DFT results

When orthorhombic Tm5Ni6In11 (Cmmm) is calculated with DFT-PBE, the length of lattice vector a is 14.40 Å, the lattice parameter b is 14.63 Å and the cell parameter along the c axis is 4.265 Å. When tetragonal SrSnSi2 (P4/mmm) (at 0.5 GPa) is calculated with PBE+SOC, the average volume per atom is 23 Å3/atom. We ran HSE06@PBE on monoclinic SnSi5Ge6 (Pm) (+0.8% uniaxial strain along [100]) and found that its calculated band gap is 0.8 eV. When hexagonal diamond Si (P6_3/mmc) is calculated with CHGNet 0.3.0 (machine-learned potential), the arithmetic mean of the Voigt and Reuss shear moduli is 46.85 GPa, the Hill-averaged Young's modulus is 118.6 GPa, the single-crystal elastic constant C11 is 144.4 GPa, the single-crystal elastic constant C12 is 58.73 GPa, the single-crystal elastic constant C13 is 47.58 GPa and the single-crystal elastic constant C33 is 162.8 GPa. In experiments on Si (Fd-3m), the shear modulus is 64.1 GPa and the Young's modulus is 165 GPa (single crystal, whisker). When RuCoNi3Al5 (Amm2) (-3% uniaxial strain along [010]) is calculated with DFT (LDA), the magnetic moment per atom is 0.0 Bohr magnetons per atom. We ran DFT-r2SCAN on rhombohedral InAl3O6 (R-3) and found that its wavenumber of the lowest-lying optical phonon at the Brillouin zone centre (negative if imaginary) is 131.9 cm^-1, its ε_∞ (isotropic average) is 3.254, its orientationally averaged refractive index in the long-wavelength limit is 1.804 and its double refraction (n_e − n_o) is -0.098. We ran EAM (force field) on Al and found that its arithmetic mean of the Voigt and Reuss shear moduli is 25.67 GPa, its Hill-averaged Young's modulus is 69.12 GPa, its single-crystal elastic constant C11 is 104.7 GPa, its single-crystal elastic constant C12 is 59.98 GPa, its single-crystal elastic constant C44 is 28.17 GPa and its ν (Hill average) is 0.346. Experiment gives it a shear modulus of 25 GPa (approximate), a Young's modulus of 70 GPa (bulk), a C11 of 106.8 GPa (single crystal, 298 K, adiabatic), a C12 of 60.41 GPa (single crystal, 300 K), a C44 of 28.2 GPa (fcc, single crystal) and a Poisson's ratio of 0.355 (298 K). When monoclinic LaCuSTe (P2_1/c) (-1.5% biaxial strain in the (010) plane) is calculated with HSEsol, the calculated direct gap E_g,dir is 0.991 eV. When hexagonal Fe2PBi (P-6m2) (at 5 GPa) is calculated with DFT-PBE, the D(E) averaged from about 0.2 eV below to about 0.2 eV above E_F is 1.065 states/eV per atom, the ⟨v_F⟩ is 2.208 10⁵ m/s, the spin polarization around the Fermi energy is -64.66 % and the largest local spin magnetic moment μ_spin is 1.007 μ_B. When Ag4CuNiSn2 (Pmm2) is calculated with DFT-r2SCAN, the ΔE_f is 0.1 eV atom⁻¹. We ran MACE-MPA-0 (machine-learned potential) on tetragonal VFe3N (P4/mmm) and found that its wavenumber of the lowest-lying optical phonon at the Brillouin zone centre (negative if imaginary) is 74.06 cm^-1. We ran HSEsol on a 2D form of Pt4Se3S3Te2 and found that its calculated band gap is 0.6 eV.